Calculations on tetragonal AgAl4Si in I41/amd, tetragonal with LAK yield a calculated energy band gap of 0.0 eV. With GW (G0W0 from r2SCAN), we obtain for CdZn3S4 in Amm2 a calculated energy band gap of 3.2 eV. As measured, Cd0.25Zn0.75S (alloy, P63mc) has a band gap of 3.2 eV (film, optical absorption). Calculations on orthorhombic BaCu4As2 in Cmmm, orthorhombic (under 10 GPa pressure) with OFR2 yield a calculated energy band gap of 0.0 eV. Calculations on delafossite AgAlO2 in R-3m with evGW0@r2SCAN yield a calculated energy band gap of 3.1 eV. Experiment gives it an optical gap of 3.6 eV (powder, diffuse reflectance). With HSE, we obtain for tetragonal Bi2O2Se in I4/mmm, tetragonal (under 5 GPa pressure) a calculated energy band gap of 1.3 eV. With r2SCAN+rVV10, we obtain for orthorhombic BN in Fmm2, orthorhombic (+1.8% [001]/[010] shear strain) a calculated energy band gap of 3.9 eV. When unstrained BN (hexagonal, P63/mmc) is measured, the band gap is 6.0 eV. With HSE, we obtain for monoclinic ordered Cs0.5Rb0.5H2N in Pm, monoclinic ((001)-plane biaxial strain: -3%) a calculated energy band gap of 3.3 eV. With PBEsol+DMFT, we obtain for tetragonal V2Ir3Al in P4/mmm, tetragonal a calculated energy band gap of 0.0 eV. Calculations on Ge3N4 in P31c (+2.4% biaxial strain in the (11-20) plane) with HSEsol yield a calculated energy band gap of 3.5 eV. Calculations on CaBiAsO6 in P312 (+0.5% biaxial strain in the (11-20) plane) with HSE yield a calculated energy band gap of 3.2 eV. Calculations on orthorhombic KInSe in Cmcm, orthorhombic (same cell size and shape as KAuSe) with HSE12s yield a calculated energy band gap of 0.0 eV. Calculations on tetragonal ordered Cd0.8Zn0.2S in I-4m2, tetragonal with r2SCAN+SOC yield a calculated energy band gap of 1.6 eV.